Simulation summary

PBEsol gives AlNbO₄ [P-4m2, tetragonal] a V/N of 9.7 Å³ per atom.
PBEsol gives ScGaAl2N4 [Pm] (+1.5% uniaxial strain along [010]) a calculated direct band gap of 3.076 eV.
PBEsol gives Ti3PdSi4 [Pmmm] (at 16 GPa) a calculated energy gap of 0.00 eV.
PBE+D3(BJ) gives ordered AlSe₀.₅S₀.₅ [R3m, rhombohedral] an effective mass of electrons of 0.49 m0.
r2SCAN gives WVSeTe₃ [P3m1, trigonal] (-1.2% isotropic strain within the (0001) plane) a magnetization M of 0.17 Bohr magnetons per atom.
GLLB-SC predicts that Pb₃S₂Se [I4/mmm, tetragonal] (+1.5% [001] uniaxial strain) has a calculated energy gap of 1.07 eV.
HSE06@PBE predicts that ordered Hf₀.₅Zr₀.₅O₂ [Pc, monoclinic] (+1.5% isotropic strain within the (100) plane) has a calculated energy gap of 5.70 eV.
vdW-DF-C09 predicts that HfVS4 [P-6m2] (no spin) (remark: doubtful: it includes the strain energy of another functional's geometry) has a relative energy vs. FM start of 32.50 meV per V atom.
r2SCAN predicts that InGa₅N₆ [Cm, monoclinic] has a calculated direct band gap of 1.589 eV.
LDA predicts that Zn₂AsBr [R3m, rhombohedral] has a ΔHf of -0.39 eV atom⁻¹.
PBE gives ordered Sn₀.₂Si₀.₈C [P3m1, trigonal] (-3.6% isotropic strain within the (0001) plane) a calculated energy gap of 0.18 eV.
Measurements on Ge0.25Si0.75 (diamond-type random alloy, Fd-3m) find a highest zone-centre phonon of 502 cm⁻¹ (film, 300 K, Raman scattering). SCAN predicts that ordered Ge₀.₂₅Si₀.₇₅ [R3m, rhombohedral] (remark: without LO-TO splitting) has a highest phonon wavenumber at q = 0 (without LO–TO splitting) of 503 cm-1.
PBE predicts that a two-dimensional (2D) nanosheet of ordered MoS₀.₂₅Te₁.₇₅ has a lattice parameter a of 3.422 Å, a lattice constant b of 6.260 Å, a mean nearest-neighbor separation of 2.682 Å and a vertical height h between the lowest and highest atoms of 11.59 Å.
In experiments on TiSb (P63/mmc), the volume is 22.91 Å³/atom (diffraction). r2SCAN predicts that TiSb [F-43m] has a V/N of 30.4 Å³ per atom.
Experiment gives unstrained Zr2Ni (I4/mcm) a volume of 18.32 Å³/atom (diffraction). EAM (force field) predicts that C16 Zr₂Ni [I4/mcm, tetragonal] (+1.5% isotropic strain within the (100) plane) has a V/N of 17.9 Å³ per atom.
PBEsol predicts that ordered In₀.₅Ga₀.₅N [Cm, monoclinic] (under uniaxial strain of -4.5% in the [001] direction, other dimensions fixed) has an effective mass of electrons of 0.08 m0.